First-principles data

Formula  Symmetry  Theory  Longitudinal acoustic velocity (v_L) [km/s]  S-wave velocity V_S [km/s]  Debye temperature T_D [K]  expt.
face-centered cubic strontium  -  revPBE+D3  2.73  1.57  127  longitudinal speed of sound 2.7 km/s, transverse speed of sound 1520 m/s, Debye temperature 147 K (compiled low-temperature limit)
β-brass (CuZn)  Pm-3m  vdW-DF2  3.70  1.53  169  Debye temperature 299 K
YNiSi3  Cmmm  revPBE  7.00  4.23  544  Debye temperature 466 K (orthorhombic Cmmm, single crystal, calorimetric, thermal relaxation calorimetry)
Li2MoO4  R-3  optB88-vdW  4.79  2.39  331  -
CrB-type niobium monoboride  Cmcm  vdW-DF3-opt2  8.46  5.18  756  Debye temperature 566 K (calorimetric, traces of Nb3B2, low-temperature specific heat)
InSb (indium(III) antimonide)  -  revPBE+D3  3.49  1.87  188  longitudinal speed of sound 3.7 km/s, transverse speed of sound 1.91 km/s (293 K), Debye temperature 200 K (zincblende, from elastic constants)
GGG garnet  -  revPBE+D3  6.10  3.34  483  longitudinal speed of sound 6.4 km/s (garnet, single crystal, 293 K, Hill average of single-crystal constants, adiabatic, ultrasonic pulse), transverse speed of sound 3.529 km/s (garnet, single crystal, 298 K, Hill average of single-crystal constants, adiabatic, ultrasonic pulse), Debye temperature 515 K (garnet, from elastic constants)
YTe3  Cmcm  r2SCAN+rVV10  3.48  1.94  198  Debye temperature 183.8 K (single crystal, calorimetric, relaxation calorimetry)
EuIn2As2  P63/mmc  r2SCAN+rVV10  3.87  2.23  244  -
rock-salt rubidium fluoride  -  optB88-vdW  3.62  1.97  226  longitudinal speed of sound 3.42 km/s (rock salt, polycrystal), transverse speed of sound 1.828 km/s (rock salt, 295 K, Hill average of single-crystal constants, ultrasonic pulse), Debye temperature 216 K (NaCl structure, 298 K, from Debye-Waller factors, X-ray/neutron diffraction or Mossbauer)
bcc potassium metal  -  PBE  2.44  1.19  88.0  longitudinal speed of sound 2600 m/s, transverse speed of sound 1230 m/s (at 12 MHz), Debye temperature 91 K (compiled low-temperature limit)
magnesium aluminum oxide spinel  -  AM05  9.50  5.28  813  longitudinal speed of sound 9.93 km/s (spinel, isotropic polycrystalline average), transverse speed of sound 5.68 km/s (spinel), Debye temperature 850 K (spinel, single crystal)